Simulation summary

[GGA-PBE] antifluorite Mg2Ge, at a pressure of 2 GPa: hole mass (harmonic mean over directions) = 0.122 m_e; vs lab value: Mg2Ge (CaF2 type, Fm-3m) at ambient pressure: hole mass = 0.31 m_e (two degenerate upper valence bands, single value)
[GGA-PBEsol] Ti5CN4 (R-3m): energy of formation = -1.98 eV/atom
[GGA-PBEsol] ScAuF4 (R-3m): energy of formation = -2.55 eV/atom
[r²SCAN] HfTi2Si3 (Cmmm), at 4 GPa: volume = 15.0 Å³/atom
[GGA-PBE] ordered AlP0.5As0.5 (Cm), -1.6% (001) biaxial strain: volume = 21.7 Å³/atom
[SevenNet-l3i5 (machine-learned potential)] MnFe2Co8Ni (Cmm2), -2.4% biaxial strain in the (001) plane: energy relative to the unstrained cell = 5.180 meV/atom, mean in-plane stress, positive in tension = -3.226 GPa
[GGA-PBEsol] ordered Mg0.75Zn0.25Te (Cmmm): calculated smallest direct gap = 0.367 eV
[PET-OMAD-S+D3(BJ) (machine-learned potential)] SnO (Pmn21), uniaxially strained by -1% along [001] (remark: doubtful: it relaxed to a cell whose proportions differ from the given one's by over 8%): volume = 16.4 Å³/atom; vs lab value: unstrained SnO (P4/nmm): volume = 17.46 Å³/atom (diffraction)
[GGA-PBE] Al3P2As (P3m1) (remark: without LO-TO splitting): top optical phonon = 455 cm-1
[PBE+rVV10L] SnPbO2 (Cmc21), at a pressure of 3 GPa: calculated smallest direct gap = 1.425 eV
[GGA-PBEsol] HfTiW2N4O4 (Cm), on the lattice of HfZrW2N4O4: calculated smallest direct gap = 1.409 eV
[CHGNet 0.3.0 (machine-learned potential)] Zn4CdCuO6 (R3): bulk modulus = 106 GPa
[GGA-PBEsol] B2 ScCu: density of states within about 0.2 eV of the Fermi level = 0.700 states/eV per atom, mean Fermi velocity = 4.804 10⁵ m/s, Drude plasma energy (mean over directions) = 5.076 eV, resistivity times mean free path, ρλ (mean over directions) = 9.883 10⁻¹⁶ Ω m²
[GGA-PBE] FePd2AuGe2 (Pnma): lattice constant a = 7.223 Å, lattice constant b = 3.004 Å, lattice constant c = 17.03 Å
[HSE06@PBE] In6P5As (P-4m2): calculated band gap = 1.14 eV
[r²SCAN] MoNb3O6 (R3), -0.5% (0001) biaxial strain: lattice constant a = 4.858 Å, lattice constant c = 16.51 Å, density = 6.951 g/cm³, mean distance to the nearest neighbour = 2.090 Å, shortest distance from O to its first shell of neighbours = 2.084 Å, longest distance from O to its first shell of neighbours = 2.163 Å